Lu$_{8}$Si$_{5}$C (space group I$\bar{4}$); PBEsol; electronic DOS in a window of about ±0.4 eV centered on the Fermi energy: 0.384 states/eV per atom
Bi$_{2}$MnO$_{6}$ (space group P$\bar{3}$1m); r2SCAN (remark: not the ground state); electronic DOS in a window of about ±0.4 eV centered on the Fermi energy: 0.319 states/eV per atom; spin polarization near E$_{F}$: -2.07 %; maximum zone-centre phonon frequency ω$_{max}$ of the modelled cell: 488.4 cm^-1; highest spin magnetic moment among all atomic sites: 2.763 Bohr magnetons
Bi$_{6}$La$_{3}$SbAs$_{2}$ (space group C2/m), +1% biaxial strain in the (010) plane, other dimensions held; LDA; electronic DOS in a window of about ±0.4 eV centered on the Fermi energy: 0.568 states/eV per atom
Al$_{2}$Mo$_{3}$V$_{3}$C$_{4}$ (space group P3m1); PBEsol; electronic DOS in a window of about ±0.4 eV centered on the Fermi energy: 0.644 states/eV per atom; isotropic shear modulus μ (Hill approximation): 140.2 GPa; Hill-averaged Young's modulus: 347.1 GPa; elastic tensor component C$_{11}$: 415.0 GPa; elastic tensor component C$_{12}$: 131.4 GPa; elastic tensor component C$_{13}$: 133.0 GPa
TaYAs (space group I4/mmm); HSE12 (remark: doubtful); electronic DOS in a window of about ±0.4 eV centered on the Fermi energy: 0.405 states/eV per atom
ZnAlRu$_{3}$Ta (space group I4/mmm); LDA; electronic DOS in a window of about ±0.4 eV centered on the Fermi energy: 0.621 states/eV per atom
Cu$_{5}$Ge (space group P2/m); LDA; electronic DOS in a window of about ±0.4 eV centered on the Fermi energy: 0.306 states/eV per atom
In2SbAs (space group P4/mmm); r2SCAN; electronic DOS in a window of about ±0.4 eV centered on the Fermi energy: 0.521 states/eV per atom; maximum zone-centre phonon frequency ω$_{max}$ of the modelled cell: 160.3 cm^-1; E$_{mix}$ (ref. InAs and InSb, both Fm$\bar{3}$m): 46.87 meV per atom
Ta3Pt (space group Pm-3n); r2SCAN (remark: doubtful: the average over energy may be far from the value at the Fermi level itself, and can even change the other way); electronic DOS in a window of about ±0.4 eV centered on the Fermi energy: 0.949 states/eV per atom
GeSn$_{2}$ (space group P3m1), +3% uniaxial strain along [0001]; HSE06; electronic DOS in a window of about ±0.4 eV centered on the Fermi energy: 0.089 states/eV per atom; strain energy per atom: 7.787 meV per atom; axial stress under uniaxial loading (tensile positive): 2.678 GPa
Au$_{3}$AgTa$_{4}$Zr$_{4}$ (space group I4mm); SOGGA; electronic DOS in a window of about ±0.4 eV centered on the Fermi energy: 0.808 states/eV per atom
Ti2MoZr6N3 (space group C2/m), -3% uniaxial strain along [010]; HSE06; electronic DOS in a window of about ±0.4 eV centered on the Fermi energy: 0.498 states/eV per atom; strain energy per atom: 6.963 meV per atom; axial stress under uniaxial loading (tensile positive): -4.303 GPa
Nb$_{2}$TaN$_{3}$ (space group P31m); rev-vdW-DF2; electronic DOS in a window of about ±0.4 eV centered on the Fermi energy: 0.333 states/eV per atom
Au$_{3}$CuTa$_{4}$Zr$_{4}$ (space group I4mm); PBEsol; electronic DOS in a window of about ±0.4 eV centered on the Fermi energy: 0.812 states/eV per atom; isotropic shear modulus μ (Hill approximation): 59.28 GPa; Hill-averaged Young's modulus: 158.4 GPa; elastic tensor component C$_{11}$: 248.1 GPa; elastic tensor component C$_{12}$: 92.52 GPa; elastic tensor component C$_{13}$: 133.6 GPa
Mg4Au4GaSn3 (space group P-43m); r2SCAN+rVV10; electronic DOS in a window of about ±0.4 eV centered on the Fermi energy: 0.325 states/eV per atom
Sn$_{2}$Ba$_{3}$S$_{7}$ (space group I4/mmm); revTPSS; electronic DOS in a window of about ±0.4 eV centered on the Fermi energy: 0.339 states/eV per atom
ZnSr$_{2}$Ba (space group I4/mmm); r2SCAN+SOC; electronic DOS in a window of about ±0.4 eV centered on the Fermi energy: 0.969 states/eV per atom; E$_{mix}$ (ref. Sr$_{3}$Zn and Ba$_{3}$Zn, both P4/mmm): -8.975 meV per atom
Ni$_{5}$Fe$_{3}$ (space group P2/m); r2SCAN; electronic DOS in a window of about ±0.4 eV centered on the Fermi energy: 0.727 states/eV per atom; spin polarization near E$_{F}$: -62.48 %; maximum zone-centre phonon frequency ω$_{max}$ of the modelled cell: 291.7 cm^-1; highest spin magnetic moment among all atomic sites: 3.075 Bohr magnetons
Sn$_{3}$Si$_{3}$GeC$_{3}$ (space group Cm); r2SCAN; electronic DOS in a window of about ±0.4 eV centered on the Fermi energy: 0.155 states/eV per atom; maximum zone-centre phonon frequency ω$_{max}$ of the modelled cell: 764.4 cm^-1
InAuZr (space group P$\bar{6}$m2); r2SCAN+SOC (remark: doubtful: the cell's symmetry or starting geometry may have kept it from a lower structure); electronic DOS in a window of about ±0.4 eV centered on the Fermi energy: 0.565 states/eV per atom
Zn$_{3}$AuIr$_{2}$ (space group P4/mmm); r2SCAN+D3(BJ)-ATM+SOC; electronic DOS in a window of about ±0.4 eV centered on the Fermi energy: 0.365 states/eV per atom
AuPbSb (space group F-43m); r2SCAN (remark: doubtful); electronic DOS in a window of about ±0.4 eV centered on the Fermi energy: 0.273 states/eV per atom
α-Sn (space group Fd$\bar{3}$m); PBEsol; electronic DOS in a window of about ±0.4 eV centered on the Fermi energy: 0.092 states/eV per atom; maximum zone-centre phonon frequency ω$_{max}$ of the modelled cell: 183.1 cm^-1
FeI$_{4}$ (space group Cmmm); LDA; electronic DOS in a window of about ±0.4 eV centered on the Fermi energy: 1.036 states/eV per atom; highest spin magnetic moment among all atomic sites: 1.880 Bohr magnetons
Cd2N2Se3S3 (space group P1); r2SCAN; electronic DOS in a window of about ±0.4 eV centered on the Fermi energy: 0.179 states/eV per atom
CoPdSi (space group P4/nmm); WC; electronic DOS in a window of about ±0.4 eV centered on the Fermi energy: 0.848 states/eV per atom
W$_{3}$Nb$_{2}$Ta (space group P2/m); rev-vdW-DF2; electronic DOS in a window of about ±0.4 eV centered on the Fermi energy: 0.757 states/eV per atom
NbTi$_{2}$Si$_{2}$ (space group P4/mbm); LDA; electronic DOS in a window of about ±0.4 eV centered on the Fermi energy: 0.526 states/eV per atom
L10 PtFe; HSE06; electronic DOS in a window of about ±0.4 eV centered on the Fermi energy: 0.444 states/eV per atom; spin polarization near E$_{F}$: -53.55 %; highest spin magnetic moment among all atomic sites: 3.523 Bohr magnetons; vs experiment: ordered moment 2.8 μB (for Fe, by neutron diffraction, on a bulk sample)
Y2ScPt6Pd3 (space group C2/m); PBEsol; electronic DOS in a window of about ±0.4 eV centered on the Fermi energy: 0.682 states/eV per atom; isotropic shear modulus μ (Hill approximation): 78.05 GPa; Hill-averaged Young's modulus: 205.5 GPa; maximum zone-centre phonon frequency ω$_{max}$ of the modelled cell: 226.3 cm^-1; E$_{mix}$ (ref. YPt$_{2}$Pd and ScPt$_{2}$Pd, both P4/mmm): 9.320 meV per atom; Poisson's ratio (Voigt–Reuss–Hill average): 0.317
Ba2P (space group I4/mmm); TM (remark: doubtful); electronic DOS in a window of about ±0.4 eV centered on the Fermi energy: 0.575 states/eV per atom
LuY$_{3}$Sb$_{2}$Te$_{2}$ (space group Cm); r2SCAN; electronic DOS in a window of about ±0.4 eV centered on the Fermi energy: 0.396 states/eV per atom; maximum zone-centre phonon frequency ω$_{max}$ of the modelled cell: 176.6 cm^-1; E$_{mix}$ (ref. Y$_{2}$SbTe and Lu$_{2}$SbTe, both R$\bar{3}$m): 0.170 meV per atom